In the lab, C10H2Br2O2S2 (C2/c) shows a = 21.681, b = 5.678, c = 17.768 Å (single crystal, 100 K, single-crystal X-ray diffraction, on the paper's own axes). Calculations on C$_{10}$H$_{2}$Br$_{2}$O$_{2}$S$_{2}$ (C2/c, No. 15) with r2SCAN+D3(BJ) yield a unit cell dimension a of 21.65 Å, a b of 5.648 Å, a lattice constant c of 17.67 Å, a crystallographic density D$_{x}$ of 2.402 g/cm³, a mean nearest-neighbour distance of 1.370 Å and a ∠(a, c) of the conventional cell of 104.6 degrees.
Calculations on BaSr$_{4}$O$_{5}$ (C2/m, No. 12) with PBEsol+D3 (remark: doubtful) yield an electron effective mass m* of 0.50 m₀.
With PET-OMat-S (machine-learned potential), we obtain for MoNi$_{3}$ (Pmmm, No. 47) (remark: without LO-TO splitting) a highest-frequency Γ mode without LO–TO splitting of 262 1/cm.
Calculations on Sc$_{3}$Ru$_{2}$Ga (P4/mmm, No. 123) (+1% isotropic strain within the (001) plane) with MACE-MPA-0 (machine-learned potential) yield a strain energy of 2.391 meV per atom and an avg. in-plane stress (+ = tension) of 2.179 GPa.
With r2SCAN+rVV10, we obtain for NiTa$_{2}$Se$_{6}$ (C2/m, No. 12) (at 2 gigapascals) a volume of 20.8 Å3/atom.
With HSE06 hybrid DFT, we obtain for U2Ta (P6/mmm) a volume of 18.9 Å3/atom.
Calculations on ZnCd$_{3}$SeTe$_{3}$ (Amm2, No. 38) with PET-MAD-S 1.6 (machine-learned potential) yield a volume of 31.9 Å3/atom.
With vdW-DF-cx, we obtain for C4H10NO5Re (Pca21) (at 1 GPa) (remark: doubtful) an electron effective mass m* of 8.24 m₀.
Calculations on NbOF$_{2}$ (P4/mmm, No. 123) with r2SCAN meta-GGA yield a density of states N(E) averaged over approximately E$_{F}$ ± 0.4 eV of 0.496 states/eV per atom.
Measurements on C4H2N10O7 (Pc) at ambient pressure find a volume of 10.80 Å³/atom (173 K, diffraction). Calculations on C$_{4}$H$_{2}$N$_{10}$O$_{7}$ (Pc, No. 7) (at 3 gigapascals) with r2SCAN+D3(BJ) yield a volume of 9.5 Å3/atom.
Calculations on AlGa$_{4}$NP$_{4}$ (R3m, No. 160) with DFT (PBEsol) yield a volume of 18.1 Å3/atom.
Calculations on Zn$_{3}$Ga$_{2}$Se$_{6}$ (R3, No. 146) (+1% isotropic strain within the (10$\bar{1}$0) plane) with r2SCAN meta-GGA yield a calculated E$_{gap}$ of 1.67 eV.